Computed values

Crystal  Space group  Functional  Remark  Result  observed
monoclinic LaTi3Si4  Pm, no. 6  PET-OMAD-S (machine-learned potential)  -  shear modulus (VRH average) 53.65 GPa; Young's modulus E in the Hill approximation 136.4 GPa; Poisson's ratio (Voigt–Reuss–Hill average) 0.272  -
monoclinic MgZnCd8Se10  Pm, no. 6  PET-OMAD-S (machine-learned potential)  -  shear modulus (VRH average) 15.14 GPa; Young's modulus E in the Hill approximation 41.36 GPa; frequency of the highest optical mode at Γ in the computed cell 283.8 cm^-1; mixing energy relative to MgCd4Se5 and ZnCd4Se5 in the Cm structure -0.407 meV atom⁻¹; Poisson's ratio (Voigt–Reuss–Hill average) 0.366; polycrystalline P-wave velocity 3.643 km/s  -
monoclinic Li6AsPO8  Pm, no. 6  DFT-r2SCAN  -  shear modulus (VRH average) 43.29 GPa; Young's modulus E in the Hill approximation 108.7 GPa; frequency of the highest optical mode at Γ in the computed cell 1025 cm^-1; Poisson's ratio (Voigt–Reuss–Hill average) 0.255; polycrystalline P-wave velocity 6.775 km/s; transverse wave speed cT in a polycrystalline solid 3.884 km/s  -
orthorhombic InGa2Sb3  Imm2, no. 44  DFT-PBEsol  doubtful  shear modulus (VRH average) 25.21 GPa; Young's modulus E in the Hill approximation 64.44 GPa; Poisson's ratio (Voigt–Reuss–Hill average) 0.278; empirical-model Hv 3.807 GPa; polycrystalline P-wave velocity 3.818 km/s; transverse wave speed cT in a polycrystalline solid 2.117 km/s  -
CoAl6  C2/m  MACE-MPA-0 (machine-learned potential)  -  shear modulus (VRH average) 28.29 GPa; Young's modulus E in the Hill approximation 77.76 GPa  -
orthorhombic Sc4HfZrO10  Amm2, no. 38  SevenNet-0 (machine-learned potential)  -  shear modulus (VRH average) 58.25 GPa; Young's modulus E in the Hill approximation 154.8 GPa; frequency of the highest optical mode at Γ in the computed cell 729.1 cm^-1; Poisson's ratio (Voigt–Reuss–Hill average) 0.329; polycrystalline P-wave velocity 7.075 km/s; transverse wave speed cT in a polycrystalline solid 3.570 km/s  -
monoclinic Cd8SeSTe6  Cm, no. 8  Stillinger-Weber (force field)  -  shear modulus (VRH average) 22.61 GPa; Young's modulus E in the Hill approximation 58.22 GPa; frequency of the highest optical mode at Γ in the computed cell 328.9 cm^-1; mixing energy relative to Cd4SeTe3 and Cd4STe3 in the Pm structure 0.063 meV atom⁻¹; Poisson's ratio (Voigt–Reuss–Hill average) 0.288; polycrystalline P-wave velocity 3.624 km/s  -
monoclinic Na2Ag3Cl5  C2/m, no. 12  DFT-PBEsol  -  shear modulus (VRH average) 11.15 GPa; Young's modulus E in the Hill approximation 30.70 GPa  -
cubic ZnTe (zinc telluride)  F-43m, no. 216  bond-order (force field)  -  shear modulus (VRH average) 21.03 GPa; Young's modulus E in the Hill approximation 56.32 GPa; single-crystal elastic constant C11 78.28 GPa; single-crystal elastic constant C12 48.35 GPa; single-crystal elastic constant C44 26.42 GPa; Poisson's ratio (Voigt–Reuss–Hill average) 0.339  shear modulus 23.4 GPa, Young's modulus 64 GPa (zincblende, isotropic polycrystal average), C11 71.3 GPa (cubic), C12 40.9 GPa (cubic), C44 31.1 GPa (cubic, single crystal, 298 K), Poisson's ratio 0.3 (isotropic average of measured elastic constants)
rhombohedral TiSn3S4TeSe3  R3m, no. 160  PET-OMat-S (machine-learned potential)  -  shear modulus (VRH average) 16.96 GPa; Young's modulus E in the Hill approximation 43.81 GPa; single-crystal elastic constant C11 55.89 GPa; single-crystal elastic constant C12 20.65 GPa; single-crystal elastic constant C13 23.57 GPa; single-crystal elastic constant C33 70.98 GPa  -
trigonal In3Al2BN6  P31m, no. 157  PET-OMAD-S (machine-learned potential)  -  shear modulus (VRH average) 77.14 GPa; Young's modulus E in the Hill approximation 200.8 GPa; frequency of the highest optical mode at Γ in the computed cell 911.2 cm^-1; Poisson's ratio (Voigt–Reuss–Hill average) 0.302; polycrystalline P-wave velocity 6.906 km/s; transverse wave speed cT in a polycrystalline solid 3.679 km/s  -
orthorhombic BaTa2O6 (barium metatantalate)  Pbam, no. 55  SevenNet-l3i5+D3(BJ) (machine-learned potential)  -  shear modulus (VRH average) 65.47 GPa; Young's modulus E in the Hill approximation 167.8 GPa  -
Li2GaPTe  P4/mmm  SevenNet-0 (machine-learned potential)  -  shear modulus (VRH average) 18.07 GPa; Young's modulus E in the Hill approximation 47.44 GPa; single-crystal elastic constant C11 89.44 GPa; single-crystal elastic constant C12 46.27 GPa; single-crystal elastic constant C13 16.16 GPa; single-crystal elastic constant C33 60.85 GPa  -
ZrTiSi2  P21/m  PET-OMAD-S (machine-learned potential)  -  shear modulus (VRH average) 93.12 GPa; Young's modulus E in the Hill approximation 228.6 GPa; Poisson's ratio (Voigt–Reuss–Hill average) 0.227  -
monoclinic YScNb2O8  P2, no. 3  SevenNet-0+D3(BJ) (machine-learned potential)  -  shear modulus (VRH average) 36.89 GPa; Young's modulus E in the Hill approximation 98.81 GPa; frequency of the highest optical mode at Γ in the computed cell 782.7 cm^-1; Poisson's ratio (Voigt–Reuss–Hill average) 0.339; polycrystalline P-wave velocity 5.490 km/s; transverse wave speed cT in a polycrystalline solid 2.709 km/s  -
tetragonal SrCaSbI  P4/mmm, no. 123  r2SCAN+D3(BJ)  -  shear modulus (VRH average) 20.66 GPa; Young's modulus E in the Hill approximation 50.94 GPa; single-crystal elastic constant C11 48.59 GPa; single-crystal elastic constant C12 25.18 GPa; single-crystal elastic constant C13 8.40 GPa; single-crystal elastic constant C33 113.6 GPa  -
monoclinic In4AsP3  Cm, no. 8  GFN1-xTB (tight binding)  -  shear modulus (VRH average) 22.74 GPa; Young's modulus E in the Hill approximation 60.96 GPa; frequency of the highest optical mode at Γ in the computed cell 335.0 cm^-1; mixing energy relative to InP and InAs in the P63mc structure -16.82 meV atom⁻¹  -
orthorhombic CuPdSn8  C222, no. 21  PET-OMat-S (machine-learned potential)  -  shear modulus (VRH average) 15.54 GPa; Young's modulus E in the Hill approximation 41.93 GPa; frequency of the highest optical mode at Γ in the computed cell 153.9 cm^-1; mixing energy relative to CuSn4 and PdSn4 in the Ccce structure -3.239 meV atom⁻¹; Poisson's ratio (Voigt–Reuss–Hill average) 0.349; polycrystalline P-wave velocity 3.000 km/s  -
monoclinic Os4Cd3Si3  C2/m, no. 12  PET-MAD-S 1.6 (machine-learned potential)  -  shear modulus (VRH average) 75.06 GPa; Young's modulus E in the Hill approximation 197.6 GPa; Poisson's ratio (Voigt–Reuss–Hill average) 0.316; polycrystalline P-wave velocity 4.619 km/s; transverse wave speed cT in a polycrystalline solid 2.394 km/s; θD from the mean sound velocity 323.5 K  -
monoclinic ZrTiN2Cl2  P2/m, no. 10  PET-OMAD-S+D3(BJ) (machine-learned potential)  -  shear modulus (VRH average) 27.33 GPa; Young's modulus E in the Hill approximation 71.92 GPa; Poisson's ratio (Voigt–Reuss–Hill average) 0.316  -
orthorhombic FeCoB2  Amm2, no. 38  SevenNet-0 (machine-learned potential)  -  shear modulus (VRH average) 92.98 GPa; Young's modulus E in the Hill approximation 250.8 GPa; Poisson's ratio (Voigt–Reuss–Hill average) 0.348; polycrystalline P-wave velocity 7.447 km/s; transverse wave speed cT in a polycrystalline solid 3.592 km/s; θD from the mean sound velocity 604.7 K  -
cubic In4As3Sb  P-43m, no. 215  DFT-PBEsol  -  shear modulus (VRH average) 23.61 GPa; Young's modulus E in the Hill approximation 61.42 GPa; single-crystal elastic constant C11 72.32 GPa; single-crystal elastic constant C12 40.93 GPa; single-crystal elastic constant C44 31.04 GPa; Poisson's ratio (Voigt–Reuss–Hill average) 0.301  -
cubic SnSi3Ge4  P-43m, no. 215  PET-OMAD-S (machine-learned potential)  -  shear modulus (VRH average) 33.80 GPa; Young's modulus E in the Hill approximation 86.89 GPa; mixing energy relative to SiGe and SnGe in the F-43m structure 33.86 meV atom⁻¹; Poisson's ratio (Voigt–Reuss–Hill average) 0.285; empirical-model Hv 5.104 GPa; polycrystalline P-wave velocity 5.011 km/s  -
orthorhombic ZnSiO3 (zinc metasilicate)  Imm2, no. 44  SevenNet-0 (machine-learned potential)  -  shear modulus (VRH average) 75.17 GPa; Young's modulus E in the Hill approximation 196.5 GPa; Poisson's ratio (Voigt–Reuss–Hill average) 0.307  -
monoclinic Sc2Al3InN6  Cm, no. 8  PET-OMAD-S (machine-learned potential)  -  shear modulus (VRH average) 131.2 GPa; Young's modulus E in the Hill approximation 321.7 GPa; frequency of the highest optical mode at Γ in the computed cell 736.8 cm^-1; mixing energy relative to Sc5InN6 and Al5InN6 in the C2/m structure 83.64 meV atom⁻¹  -
tetragonal Hf8AlGe3  P422, no. 89  PET-OMat-S (machine-learned potential)  -  shear modulus (VRH average) 81.85 GPa; Young's modulus E in the Hill approximation 202.2 GPa; frequency of the highest optical mode at Γ in the computed cell 328.0 cm^-1; mixing energy relative to Hf2Ge and Hf2Al in the I4/mcm structure -15.42 meV atom⁻¹; Poisson's ratio (Voigt–Reuss–Hill average) 0.235; polycrystalline P-wave velocity 4.477 km/s  -
tetragonal Ti4NbRu5  P4/m, no. 83  MACE-MPA-0 (machine-learned potential)  -  shear modulus (VRH average) 81.56 GPa; Young's modulus E in the Hill approximation 218.1 GPa; single-crystal elastic constant C11 333.9 GPa; single-crystal elastic constant C12 176.7 GPa; single-crystal elastic constant C13 158.3 GPa; single-crystal elastic constant C33 352.4 GPa  -
L12 CuPd3  -  MEAM (force field)  -  shear modulus (VRH average) 50.41 GPa; Young's modulus E in the Hill approximation 138.7 GPa; frequency of the highest optical mode at Γ in the computed cell 210.2 cm^-1; mixing energy relative to Pd and Cu in the Fm-3m structure -75.22 meV atom⁻¹; Poisson's ratio (Voigt–Reuss–Hill average) 0.375; polycrystalline P-wave velocity 4.680 km/s  -
orthorhombic CuInSTe  I212121, no. 24  PET-OMat-S+D3(BJ) (machine-learned potential)  -  shear modulus (VRH average) 19.37 GPa; Young's modulus E in the Hill approximation 52.39 GPa  -
TiCoPtAl  Pmmm  PET-OMat-S (machine-learned potential)  doubtful: it relaxed to a cell whose proportions differ from the given one's by over 8%  shear modulus (VRH average) 66.61 GPa; Young's modulus E in the Hill approximation 177.0 GPa; Poisson's ratio (Voigt–Reuss–Hill average) 0.329  -
tetragonal GeC3  P-4m2, no. 115  DFT-PBE  -  shear modulus (VRH average) 222.5 GPa; Young's modulus E in the Hill approximation 516.9 GPa; Poisson's ratio (Voigt–Reuss–Hill average) 0.162; polycrystalline P-wave velocity 10.34 km/s; transverse wave speed cT in a polycrystalline solid 6.571 km/s; θD from the mean sound velocity 1044 K  -
monoclinic ZnAl4HfN6  Cm, no. 8  MACE-MPA-0 (machine-learned potential)  -  shear modulus (VRH average) 89.70 GPa; Young's modulus E in the Hill approximation 228.6 GPa  -